First-principles data

At the DFT-LDA level, Hf₅NbRu₆ (Immm, #71) (remark: doubtful: it includes the strain energy of another functional's geometry) shows a formation enthalpy of -0.69 eV atom⁻¹. According to r2SCAN meta-GGA, rutile vanadium(IV) oxide (110) (P4₂/mnm, #136) (9.6 Å slab) has a vacuum work function of 5.73 eV. When VO2 (P21/c) is measured, the work function is 4.81 eV. According to r²SCAN+rVV10, P-site Te in TiNi₄P₂ (P4₂/mnm, #136) (1 in every 8 substituted) has a substitution energy of 2.64 eV. At the r2SCAN meta-GGA level, Sc-site Mg (14-fold site) in Sc₃VRu₄ (P4/mmm, #123) (1 in every 12 substituted) shows a substitution energy of 1.36 eV. At the r2SCAN meta-GGA level, the neutral Th self-interstitial in Rb₂CaThSe₄ (P2/m, #10) (32-atom host supercell) shows a largest atomic shift in the host crystal of 3.044 Å. At the DFT-LDA level, the (10-11) surface of AlB₂ (aluminium diboride) (P6/mmm, #191) (18.3 Å slab) (remark: doubtful: it includes the strain energy of another functional's geometry) shows a surface energy σ of 1.82 J/m^2. According to HSE06 hybrid DFT, the (100) surface of SrCuSeF (P4/nmm) (8.0 Å film) has a theoretical band gap Eg of 2.29 eV. In experiments on SrCuSeF (P4/nmm), the optical gap is 2.8 eV (at an unstated temperature, by optical transmission, on a film). At the GGA-PBEsol level, RbO₂F₂ (C2/m, #12) shows a mean density of states in a window of roughly ±0.2 eV centred on EF of 0.858 states/eV per atom. According to M11-L, Zr₂WTiTe₈ (C2/m, #12) has a mean density of states in a window of roughly ±0.4 eV centred on EF of 0.582 states/eV per atom. At the GGA-PBEsol level, Mg substituting for Ti in Ti2ZnN (P63/mmc) (1 in 16) shows a mean density of states in a window of roughly ±0.4 eV centred on EF of 0.548 states/eV per atom. At the r2SCAN meta-GGA level, Co₂Cu₂Al (I4/mmm, #139) (remark: doubtful: it relaxed to a cell whose proportions differ from the given one's by over 8%) shows a formation enthalpy of -0.07 eV atom⁻¹. According to GGA-PBEsol, a neutral Au-on-In antisite (10-fold site) in AuAg₄In₇ (Amm2, #38) (24-atom host supercell) has a mean density of states in a window of roughly ±0.4 eV centred on EF of 0.367 states/eV per atom. According to GGA-PBEsol, a neutral vacancy on the Ge sublattice (next to 4 Sn) in Sn₃Ge₅ (P-4m2, #115) (32-atom host supercell) has a mean density of states in a window of roughly ±0.4 eV centred on EF of 0.243 states/eV per atom. At the PET-OMAD-S+D3(BJ) (machine-learned potential) level, SnSi5N8 (F-43m) shows a formation enthalpy of -1.03 eV atom⁻¹. According to HSE06 hybrid DFT, Nb₃W₂Mo (110) (P4mm, #99) (4.5 Å slab) has a vacuum work function of 4.48 eV. According to HSE06 hybrid DFT, the (100) surface of Ta3Mo5 (I4mm) (4.5 Å film) has a mean density of states in a window of roughly ±0.2 eV centred on EF of 0.962 states/eV per atom. At the vdW-DF3-opt1 level, a neutral vacancy on the Pd sublattice (next to 3 Si) in Sr₃Pd₃Si (P-1, #2) (28-atom host supercell) shows a mean density of states in a window of roughly ±0.4 eV centred on EF of 0.508 states/eV per atom. According to SevenNet-l3i5 (machine-learned potential), VCoNi₂Si₅ (Imm2, #44) has a formation enthalpy of -0.41 eV atom⁻¹. According to HSEsol, the (010) surface of Sc4CP2 (Pbam) (15.5 Å film) has a theoretical band gap Eg of 0.00 eV. At the r2SCAN meta-GGA level, Rb₃AuI₂ (100) (I4/mmm, #139) (7.6 Å slab) shows a theoretical min. direct gap of 3.030 eV. At the rVV10 level, a sheet of TlHCl₂ (P2₁/m, #11) (thickness 1 layer) shows a cleaving energy of 0.20 J/m^2. According to HISS, SnGe₅ (100) (Cmc2₁, #36) (H-passivated thin film, t = 12.3 Å) has a theoretical min. direct gap of 1.772 eV. At the GGA-PBEsol level, GaAlBi₂ (11-20) (R3m, #160) (11.2 Å slab) shows an electron affinity (EA) of 4.10 eV. According to SevenNet-0 (machine-learned potential), a neutral vacancy on the Zr sublattice (site 1 of 2) in YZr₃N₄ (Cmmm, #65) (32-atom supercell, elemental reference states) has an E_form of 4.03 eV.